Computed values

Calculations on Ba3Au3Al (space group C2/m) with DFT-r2SCAN yield a V/N of 31.4 Å³/atom.

With r²SCAN+rVV10, we obtain for Ni5RhSe12 (space group C2/m) a V/N of 18.9 Å³/atom.

Calculations on RuRhSi2 (space group Cm) with DFT-r2SCAN yield a V/N of 12.8 Å³/atom.

With r²SCAN+U+rVV10, we obtain for KMnInBr4 (space group P21/m) a V/N of 33.0 Å³/atom.

Calculations on NiCu2Zn2 (space group Cmmm) with DFT-r2SCAN yield a V/N of 12.2 Å³/atom.

With DFT-r2SCAN, we obtain for TiCu4ZnIn2 (space group P4/mmm) a V/N of 14.8 Å³/atom.

With DFT-r2SCAN, we obtain for Cu2MgRh4S8 (space group R-3m) a V/N of 16.5 Å³/atom.

Calculations on SrCuIn6 (space group P4/mmm) with DFT-r2SCAN yield a V/N of 25.8 Å³/atom.

Calculations on Tl2MoI6 (space group R-3) with r²SCAN+U+rVV10 yield a V/N of 38.0 Å³/atom.

In experiments on C10H9ClO2 (P-1), the volume is 10.59 Å³/atom (296 K, diffraction). Calculations on C10H9ClO2 (space group P-1) with r²SCAN+rVV10 yield a V/N of 9.7 Å³/atom.

Calculations on CaCu2GeSi (space group I4mm) with DFT-r2SCAN yield a V/N of 16.6 Å³/atom.

With DFT-r2SCAN, we obtain for AgNpO4 (space group P21/c) a V/N of 14.9 Å³/atom.

With r²SCAN+U, we obtain for BaGaWO5 (space group C2/c) a V/N of 14.4 Å³/atom.

Calculations on NbV2Pt (space group P42/mmc) with DFT-r2SCAN yield a V/N of 15.2 Å³/atom.

Calculations on C28H36N12 (space group P-1) with r²SCAN+rVV10 yield a V/N of 8.8 Å³/atom.

With DFT-r2SCAN, we obtain for Nb2V3P2 (space group C2/m) a V/N of 14.1 Å³/atom.